Computed values

| Formula | Space group | Method | Cell volume per atom [Å^3/atom] | expt. |
|---|---|---|---|---|
| HgSrOS | P6₃mc | hybrid DFT (HSE06) | 21.9 | - |
| Mn₂SiO₆ | P4₂/mnm | DFT (r2SCAN) | 8.7 | - |
| V₄Hf₅MgF₃₀ | R3̄ | r²SCAN+U | 15.8 | - |
| VMn₂O₅ | Cc | r²SCAN+U | 10.4 | - |
| Mn₆NiCa₃O₁₆ | Cm | DFT (r2SCAN) | 11.3 | - |
| Zn₇Nd₂Ca₃ | Pbcm | DFT (r2SCAN) | 23.4 | - |
| Rh₂YSi₂ | I4/mmm | DFT-PBE | 16.5 | - |
| Fe2(AsO4)(PO4) | C2 | r²SCAN+U | 17.2 | - |
| YO(OH) | Pca21 | DFT-PBE | 10.9 | - |
| Nb₂NaSe₄ | P3m1 | r²SCAN+rVV10 | 21.9 | - |
| SnHf₂S₆ | P3̄m1 | r²SCAN+rVV10 | 22.6 | - |
| NiBaO₂ | I4̄2d | r²SCAN+U | 15.4 | NiBaO2 (Cmcm): volume 15.66 Å³/atom (diffraction) |
| YKTe₂ | R3̄m | r²SCAN+rVV10 | 35.0 | - |
| CsRhAgAs | P4/nmm | DFT-PBE | 28.0 | - |
| Bi2BrCl | C2/m | r²SCAN+rVV10 | 32.6 | - |
| BaY₂O₄ (barium yttrium oxide) | Cmcm | DFT (r2SCAN) | 15.8 | - |